Calculated properties

At the GGA-PBE level, HfTiN2 (space group P4/mmm) (-1.6% uniaxial strain along [110]) shows a minimum optical phonon frequency ω_min at the Γ point (imaginary modes negative) of 198.9 cm-1.

At the rev-vdW-DF2 level, Ga3SbTe6 (space group R3m) shows a density of states within about 0.2 eV of the Fermi energy of 0.438 states/eV per atom.

According to PW91, Al4Ga3P5As2 (space group #160) has a V/N of 22.0 Å^3/atom.

At the PBE+D3(BJ) level, SnHgSe2 (space group #8) (biaxially strained by +0.5% in the (001) plane) shows a lattice parameter a of 11.80 angstrom, a unit-cell edge length b of 4.138 angstrom, a length of lattice vector c of 4.583 angstrom, a density of 7.547 g/cm3, a mean nearest-neighbor separation of 2.669 angstrom and a d_min(Sn–first shell) of 2.627 angstrom.

According to revPBE+D3, a sheet of GaN has an ionization potential of 5.15 eV.

At the DFT-LDA level, Pb2TiVS6 (space group Pmm2) shows a V/N of 21.2 Å^3/atom.

According to GGA-PBE, Na3V4Au (space group #59) has a net magnetic moment μ of 0.00 μB/atom.

Measurements on unstrained PbPdO2 (Imma) find a volume of 15.05 Å³/atom (diffraction). According to GGA-PBE, PbPdO2 (space group #74) (+0.75% strain applied along the [001] axis) has a V/N of 15.9 Å^3/atom.

At the GGA-PBE level, ordered Ta0.4Nb0.6N (space group #187) (biaxially strained by -2.25% in the (0001) plane) shows a V/N of 10.5 Å^3/atom.

At the GGA-PBE level, NiPd (space group #187) (remark: doubtful) shows an avg. Fermi velocity vF of 1.928 10⁵ m/s.

At the HSEsol level, Heusler TiFe2Sn (space group #225) (sheared by +3.38% between the [001] and [110] axes) shows a calculated bandgap energy of 1.39 eV.

According to GGA-PBE, InGa3N3Sb (space group #25) (-0.8% strain applied along the [100] axis) has a density of states within about 0.2 eV of the Fermi energy of 0.138 states/eV per atom, a ΔE vs. the undeformed cell of 0.313 meV atom⁻¹ and an applied uniaxial stress (σ > 0 for tension) of -0.965 GPa.